| crystal | symmetry | case | theory | volume [Å³ per atom] | expt. |
|---|---|---|---|---|---|
| (SeS$_{7}$)$_{2}$(I$_{2}$) | C2/m | - | r²SCAN+D4 | 33 | - |
| LiTlZn2O4 | I-42m | - | DFT-r2SCAN | 13 | - |
| Th$_{2}$MnSi$_{2}$ | P4/mbm | - | DFT-r2SCAN | 23 | - |
| CdPt(CN)$_{4}$ | Immm | - | DFT-r2SCAN | 18 | - |
| V$_{2}$B$_{2}$As | Cmmm | - | DFT-PBE | 10 | - |
| lithium zirconium nitride (Li$_{2}$ZrN$_{2}$) | P$\bar{3}$m1 | - | r²SCAN+rVV10 | 10 | - |
| Ra$_{2}$LuNbO$_{6}$ | R$\bar{3}$m | - | DFT-r2SCAN | 15 | - |
| PN$_{2}$ | Pa$\bar{3}$ | - | DFT-r2SCAN | 9 | - |
| NiFeO(PO$_{4}$) | Pnma | - | r²SCAN+U | 11 | volume 10.75 Å³/atom (diffraction) |
| dicalcium magnesium disilicate (Ca$_{2}$MgSi$_{2}$O$_{7}$) | P$\bar{1}$ | - | DFT-r2SCAN | 12 | Ca2MgSi2O7 (P-421m): volume 12.81 Å³/atom (diffraction) |
| Ca$_{2}$InN | Cmcm | - | DFT-PBE | 22 | volume 22.16 Å³/atom (diffraction) |
| GaSeBr | P2$_{1}$/c | - | r²SCAN+rVV10 | 28 | - |
| AgCrTiS$_{4}$ | Imma | - | DFT-r2SCAN | 19 | - |
| KPtIO$_{6}$ | P312 | - | DFT-r2SCAN | 16 | - |
| CeAlF6 | R-3 | - | r²SCAN+U | 15 | - |
| CaMn$_{2}$Ni$_{3}$ | P6/mmm | - | DFT-r2SCAN | 15 | - |
| AlCrF$_{6}$ | R$\bar{3}$ | - | r²SCAN+U | 11 | - |
| W$_{2}$Re$_{3}$Co$_{3}$B$_{4}$ | Pm | spin polarization neglected | DFT-r2SCAN | 10 | - |
| Th$_{3}$SiN | Cmcm | - | DFT-r2SCAN | 23 | - |
| Th$_{3}$B$_{2}$C$_{3}$ | P2/m | - | DFT-PBEsol | 15 | - |
| K2CuSbSe4 | C222 | - | r²SCAN+rVV10 | 27 | - |
| thallium carbonate (Tl$_{2}$CO$_{3}$) | C2/m | - | r²SCAN+rVV10 | 17 | - |
| rubidium tetrafluoroborate (RbBF$_{4}$) | R3m | - | DFT-r2SCAN | 16 | RbBF4 (Pnma): volume 15.61 Å³/atom (diffraction) |
| N$_{2}$H$_{2}$S$_{3}$Cl$_{4}$ | C2 | - | r²SCAN+D4 | 22 | - |